First-principles data

We ran DFT-PBE on zircon-type BiVO4 (remark: without LO-TO splitting) and found that its highest Γ-point phonon frequency is 838 1/cm. When BiVO4 (I41/amd) is measured, the highest zone-centre phonon is 858 cm⁻¹ (Raman).

We ran DFT (LDA) on hcp Ag (#194) ((0001) plane strained biaxially by -3%, remaining dimensions unchanged) and found that its mean magnitude of the group velocity on the Fermi surface is 13.15 10⁵ m/s and its direction-averaged in-plane stress σip (positive for tension) is -11.53 GPa.

We ran DFT-PBE on GaN (ε_biax = +0.75% in the (0001) plane) and found that its volume per atom is 12.0 A^3/atom. As measured, unstrained GaN (P63mc) has a volume of 11.52 Å³/atom (diffraction).

We ran r2SCAN+rVV10 on Cu2ScAlO4 (P-3m1) and found that its elastic stiffness constant C33 is 498.9 GPa, its elastic stiffness constant C44 is 27.68 GPa, its VRH Poisson's ratio is 0.339, its speed of sound (longitudinal, polycrystalline) is 7.127 km/s, its vt (polycrystal) is 3.517 km/s and its Debye temperature from elastic constants is 525.2 K.